Within PBEsol, TiRh2In (Fm-3m) (remark: without LO-TO splitting) is found to have a top optical phonon of 205 cm-1.
Within PBEsol, Co2NiAl (P4/mmm) (-3% uniaxial strain along [110]) (remark: without LO-TO splitting) is found to have a top optical phonon of 395 cm-1.
CaFe2SiP (I4mm) was studied in r²SCAN (remark: without LO-TO splitting), where its top optical phonon equals 428 cm-1.
Ti3ZnAl2 (P4/mmm) was studied in HSE06 (remark: without LO-TO splitting), where its top optical phonon equals 308 cm-1.
Ir2MnGa (P4/mmm) (on the lattice of Ir2ZnGa) was studied in PBEsol (remark: without LO-TO splitting), where its top optical phonon equals 287 cm-1.
Within r²SCAN, InAl6Sb3As4 (C2/m) (remark: without LO-TO splitting) is found to have a top optical phonon of 271 cm-1.
Within LDA, SrAl2Y (Fm-3m) (remark: without LO-TO splitting) is found to have a top optical phonon of 217 cm-1.
Within PBEsol, NbV2Rh3 (P4/mmm) (remark: without LO-TO splitting) is found to have a top optical phonon of 282 cm-1.
Within r²SCAN, K2Ag2SeTe (P-6m2) (remark: without LO-TO splitting) is found to have a top optical phonon of 160 cm-1.
NiAl2 (Immm) was studied in PBEsol (remark: without LO-TO splitting), where its top optical phonon equals 454 cm-1.
When unstrained LuVO4 (I41/a) is measured, the highest zone-centre phonon is 830 cm⁻¹ (Raman). scheelite-type LuVO4 (I41/a) (+3% shear strain between [100] and [001]) was studied in r²SCAN (remark: without LO-TO splitting), where its top optical phonon equals 844 cm-1.
Within rVV10, Hf3S3Se2Te (P3m1) (+2.25% biaxial strain in the (0001) plane, other dimensions held) (remark: without LO-TO splitting) is found to have a top optical phonon of 288 cm-1.